According to GFN1-xTB (tight binding), Nb2WMoSe8 [Pmm2] has a volume of 18.5 A^3/atom.
According to LDA, lead dichloride [P63mc] (remark: doubtful: it relaxed to a cell whose proportions differ from the given one's by over 8%) has a frequency of the lowest Γ-point optical mode (negative values denote imaginary frequencies) of 30.51 cm-1.
At the rev-vdW-DF2 level, Ge2BiSb3Te8 [Pm] (-2.4% biaxial strain in the (001) plane) shows a maximum first-shell Te–neighbour separation r_max of 3.251 Å and a strain perpendicular to the (001) plane of 2.847 %.
In the lab, unstrained PbTiO3 (P4mm) shows a volume of 12.66 Å³/atom (90 K, diffraction). At the MACE-MPA-0 (machine-learned potential) level, lead titanium oxide [R3m] (-1% uniaxial strain along [0001]) shows a volume of 12.9 A^3/atom.
At the PBEsol level, InScO3 [P63/mmc] shows a conduction-band effective mass of 0.29 mₑ.
At the PET-OMat-S (machine-learned potential) level, MnFe2Co2Ni7 [Pmmm] shows a heat of formation of -0.07 eV/atom.
At the PBEsol level, Zn10SSe8Te [Cm] (-1% biaxial strain in the (001) plane) shows a conduction-band effective mass of 0.10 mₑ.
At the PBEsol level, Na2BaNBr [P4/mmm] (+1% biaxial strain in the (110) plane) shows a strain perpendicular to the (110) plane of -0.395 %.
As measured, Si3N4 (P63/m) has a volume of 10.39 Å³/atom (150 K, diffraction). According to PBEsol, cubic trisilicon tetranitride has a volume of 8.4 A^3/atom.
As measured, Y2O3 (Ia-3) has a volume of 14.91 Å³/atom (diffraction). According to LDA, A-type yttrium(III) oxide has a volume of 12.8 A^3/atom.
According to PBEsol, ordered Ga0.5Al0.5N [P3m1] (-1.5% biaxial strain in the (0001) plane) has a computed smallest valence-to-conduction band gap at the same k-point of 2.714 eV.
According to rigid-ion Morse (force field), Sc2GeSiO7 [C2/m] (C2/m order with 100% unlike pairs) has a modulus of rigidity (Hill average) of 69.49 GPa, a Hill-averaged Young's modulus of 182.8 GPa, a highest phonon frequency at q = 0 for the cell used in the calculation of 1048 cm-1 and a ΔE vs. Cm order of 0.329 meV atom⁻¹.